Compound, Symmetry, measured, Theory, Remark, Result
rhombohedral BiFeO₃, R3c, "BiFeO3 (perovskite): saturation moment per atom 0.01 μB (in a saturating field, 5 K, weak ferromagnetism of canted antiferromagnet, epitaxial film, SQUID magnetometry)", r2SCAN, in its own antiferromagnetic order, net spin moment 0.00 μB/atom
TaMn₂ Laves phase, -, volume 13.26 Å³/atom (diffraction), r2SCAN+D4, -, atomic volume 14.1 Å³ per atom
Th₃N₄, R3̄m, volume 16.94 Å³/atom (diffraction), LAK, -, atomic volume 17.5 Å³ per atom
Pd₂Al, Pnma, -, PBE0, -, atomic volume 14.3 Å³ per atom
C1b MnPtSn, -, "ordered moment 3.52 μB (cubic half-Heusler, for Mn, 2 K, powder neutron diffraction)", vdW-DF-cx, -, spin contribution to the Mn magnetic moment 3.66 μ_B
YTe3, Cmcm, -, PBE0, -, atomic volume 30.4 Å³ per atom
hcp Zn, P6₃/mmc, "shear modulus 42 GPa (hcp), Young's modulus 96.5 GPa (hcp), Poisson's ratio 0.25 (298 K), C11 161 GPa (hcp), C12 34.2 GPa (hcp), C13 50.8 GPa (hcp, single crystal, 298 K)", HSEsol, -, shear modulus of a randomly oriented polycrystal 50.9 GPa; Young's modulus of a randomly oriented polycrystal 125 GPa; Poisson's ratio (polycrystalline average) 0.229; elastic tensor component C11 213 GPa; elastic tensor component C12 45.6 GPa; elastic tensor component C13 50.4 GPa
Hf2SnC MAX phase, P63/mmc, -, r2SCAN0, -, E_form -0.87 eV per atom
ZnO, -, "highest zone-centre phonon 552 cm⁻¹ (the silent B1 mode, at 10 K, by inelastic neutron scattering, on a single crystal)", PBE+D3, without LO-TO splitting, highest optical phonon frequency at Γ 525 cm⁻¹
orthorhombic SiSe2, Ibam, volume 28.28 Å³/atom (diffraction), PBEsol, -, atomic volume 28.6 Å³ per atom
wolframite NiWO₄, -, volume 10.65 Å³/atom (diffraction), r2SCAN, -, atomic volume 10.6 Å³ per atom
delafossite CuInO2, R-3m, -, HSE06+D3, -, E_form -1.20 eV per atom
WAl₄, Cm, -, MS2, -, E_form -0.14 eV per atom
OsO₄, C2/c, "formation enthalpy -388 kJ/mol, or -0.804 eV/atom", "PET-MAD (a learned potential that was trained on r2SCAN), at its own relaxed structure and not DFT's", -, E_form -1.01 eV per atom
CsErZnTe3, Cmcm, "volume 35.01 Å³/atom (153 K, diffraction)", r2SCAN+D4, -, atomic volume 35.7 Å³ per atom
1T-TiSe₂, P3̄m1, volume 21.60 Å³/atom (diffraction), optB86b-vdW, -, atomic volume 21.4 Å³ per atom
D019 YAl3, P63/mmc, "a = 6.299, c = 4.584 Å (hexagonal, low-temperature)", r2SCAN, -, lattice parameter a 6.287 Å; c-axis length 4.589 Å
ScRh₃, Pm3̄m, a = 3.898 Å (ordered Cu3Au type), HSE06, -, lattice parameter a 3.883 Å
hcp Y, P6₃/mmc, "a = 3.648, c = 5.732 Å (literature value to which the La-Y film series was scaled)", r2SCAN, -, lattice parameter a 3.641 Å; c-axis length 5.879 Å
NdAlO₃ perovskite, R3̄c, "formation enthalpy -1794.1 kJ/mol (perovskite, 298 K)", PBE+D3, -, E_form -3.33 eV per atom
gurimite (Ba₃V₂O₈), -, "a = 5.78, c = 21.34 Å (single crystal, 298 K)", r2SCAN, -, lattice parameter a 5.790 Å; c-axis length 21.344 Å
rock-salt MgS, Fm3̄m, zone-centre LO phonon 430 cm⁻¹ (NaCl type), r2SCAN+D3, -, ω_max(Γ) with LO-TO splitting 415 cm⁻¹; LO(Γ) frequency 415 cm⁻¹
CeRh₃, Pm3̄m, -, HSE06, -, E_form -0.70 eV per atom
zircon-type YVO₄, -, optical gap 4.0 eV (approximate absorption edge), MS2, -, calculated smallest direct gap 3.27 eV